Computed values

Q: What does HSE06 give for a free-standing 2D crystal of cadmium iodide (CdI2)?
A: The E_vac − E_VBM is 7.11 eV.

Q: What does PBE give for the (010) surface of Au2O3 (Fdd2) (6.5 Å film)?
A: The E_vac − E_VBM is 6.56 eV.

Q: What does PBEsol give for the w-boron nitride (10-10) surface (P63mc, hexagonal) (film 6.6 angstroms in thickness)?
A: The E_vac − E_VBM is 5.79 eV.

Q: What does WC give for the cubic zinc telluride (110) surface (film 6.5 angstroms in thickness)?
A: The E_vac − E_VBM is 5.29 eV.
Measurements on it find an ionisation energy of 5.76 eV ((110) face).

Task: estimate the PBEsol result for the BaCdAsF (100) surface (P4/nmm, tetragonal) (film 8.8 angstroms in thickness).
Answer: E_vac − E_VBM 3.55 eV

Q: What does HSE06 give for a (010) film of HfZrO4 (about 7 Å thick ({100} on the underlying tetragonal axes), with Se for the outermost O) (remark: doubtful: the step to a band edge, which was taken from another method's bands, may not hold here)?
A: The E_vac − E_VBM is 4.62 eV.

Task: estimate the LDA result for the ordered AlP0.2As0.6Sb0.2 (11-20) surface (R3m, rhombohedral) (film 4.1 angstroms in thickness).
Answer: E_vac − E_VBM 5.72 eV

Task: estimate the r²SCAN result for the (001) surface of GeSiO4 (P21) (21.1 Å film).
Answer: E_vac − E_VBM 8.34 eV

Q: What does PBE+D3(BJ) give for a free-standing 2D crystal of alpha-tin monoxide (4 layers thick)?
A: The E_vac − E_VBM is 4.20 eV.
Measurements on SnO (P4/nmm) find an ionisation energy of 4.65 eV (film, p-type, measured in air, photoelectron spectroscopy in air).

Q: What does PBE give for a sheet of SnPtS2Se2 (C2/m) (2 layers)?
A: The E_vac − E_VBM is 5.35 eV.

Task: estimate the PBEsol result for the ordered In0.5Ga0.5As0.5Sb0.5 (11-20) surface (R3m, rhombohedral) (film 4.3 angstroms in thickness).
Answer: E_vac − E_VBM 5.06 eV

Q: What does PBEsol give for the ordered Ga0.4Al0.6P0.4As0.6 (100) surface (Imm2, orthorhombic) (film 6.0 angstroms in thickness)?
A: The E_vac − E_VBM is 5.43 eV.